At the r²SCAN level, thortveitite-type magnesium pyrophosphate shows a me* of 0.47 m_e.
According to PBEsol, GeSi5 [R32] (remark: doubtful: the gap is so narrow that the bands may be inverted) has a me* of 0.27 m_e.
According to PBEsol+D3(BJ), CsCl-type neptunium monotelluride has a net magnetization of 2.3 μ_B/atom.
At the HSE06 level, calcium niobium sulfide (CaNb2S6) [No. 12] (ε = -3% along [100], all other strain components zero) shows a theoretical band gap of 1.6 eV.
According to TASK, Na3Ba2SrAsSb2 [No. 38] has a theoretical band gap of 2.0 eV.
At the r²SCAN level, SrMg2P2O8 [No. 160] shows a me* of 0.48 m_e.
At the HSE06+D3(BJ) level, titanium platinum sulfide (Ti3PtS8) [No. 166] (external pressure of 1.5 GPa) shows a theoretical band gap of 0.7 eV.
At the DD-r2SCANH level, SbGaO3 [No. 221] shows a theoretical band gap of 1.9 eV.
At the r²SCAN level, cesium calcium lead telluride (Cs2CaPb2Te4) [No. 12] shows a me* of 0.32 m_e.
According to revTPSS, rubidium silver hafnium sulfide (Rb2Ag2HfS4) [No. 21] has a me* of 0.37 m_e.
At the HSE06+D3 level, C14H4S12 [No. 4] ([100] axis strained uniaxially by -1.6%) shows a mean atomic volume of 17 A^3/atom. When unstrained C14H4S12 (P21) is measured, the volume is 16.21 Å³/atom (210 K, diffraction).
At the r²SCAN level, Cs2FeBrF6 [No. 139] (antiferromagnetic order between adjacent (101) planes) shows a largest local spin magnetic moment μ_spin of 4.222 μ_B and an energy difference E − E(FM start) of -129.4 meV per Fe atom.
At the r²SCAN level, barium aluminum oxide (BaAl4O7) [No. 15] ([001] axis strained uniaxially by +1.2%) (remark: doubtful) shows a hole conductivity effective mass (directional harmonic mean) of 1.893 m_e.
At the PET-OMat-S (machine-learned potential) level, Nb3Fe8Zn intermetallic [No. 156] (remark: not the ground state) shows a Hill-averaged shear modulus GH of 80.64 GPa, a Young's modulus (Voigt–Reuss–Hill average) of 202.9 GPa, a second-order elastic constant C11 of 246.6 GPa, a second-order elastic constant C12 of 73.05 GPa, a second-order elastic constant C13 of 83.76 GPa and a second-order elastic constant C33 of 286.9 GPa.
According to PBEsol, cesium tetrabromomanganate(II) (Cs2MnBr4) [No. 139] (remark: not the ground state) has a bulk modulus B0 of 18 GPa.
According to GLLB-SC, Rb2TeBr2Cl2I2 [No. 12] (ε = -4.5% along [010], all other strain components zero) (remark: doubtful) has a me* of 0.55 m_e.